AgInGeO4 [I-4] | GGA-PBEsol (remark: doubtful) | hole effective mass (harmonic mean over directions) 3.158 m0
ordered YTe₀.₅Se₀.₅ [#160] | r2SCAN meta-GGA | density of states N(E) averaged over approximately E_F ± 0.2 eV 0.183 states/eV per atom
BaCu₂SiS₄ [#121] | rSCAN (remark: doubtful: it includes the strain energy of another functional's geometry) | enthalpy of formation -1.04 eV per atom
HfTi₃CN₃ [#221] | DFT-LDA | enthalpy of formation -1.85 eV per atom
CuNiGe₃O₈ [#8] | GGA-PBEsol | lowest zone-centre optic mode frequency (negative when imaginary) 149.2 cm⁻¹
K₂GaYO₄ [#10] | GGA-PBEsol (remark: doubtful) | hole effective mass (harmonic mean over directions) 1.006 m0
Sn₃S₂Se [#63] | PET-OMAD-S (machine-learned potential) | atomic volume 24.5 Å3/atom
BaLu₂As₂ [#139] | GGA-PBEsol | (ρλ)_ab 19.19 10⁻¹⁶ Ω m² | ρ × λ parallel to the c axis 17.06 10⁻¹⁶ Ω m² | Poisson's ratio (Hill) 0.289 | longitudinal sound speed in the polycrystalline material 2.910 km s⁻¹ | transverse wave speed c_T in a polycrystalline solid 1.585 km s⁻¹ | θ_D^el 174.0 K
K₄SeSO₆ [#156], -3% biaxial strain in the (0001) plane | r2SCAN meta-GGA | strain component in the direction normal to (0001) 3.363 %
BePb₃S₄ [#121] | r2SCAN meta-GGA (remark: without LO-TO splitting) | top zone-centre optical mode 408 cm⁻¹
Sr [Fm-3m] | sX-LDA | calculated bandgap energy 0.00 eV [lab value: band gap 0 eV (a metal, no gap)]
SrCdAsI [#166] | HSE06+D3(BJ) | atomic volume 30.7 Å3/atom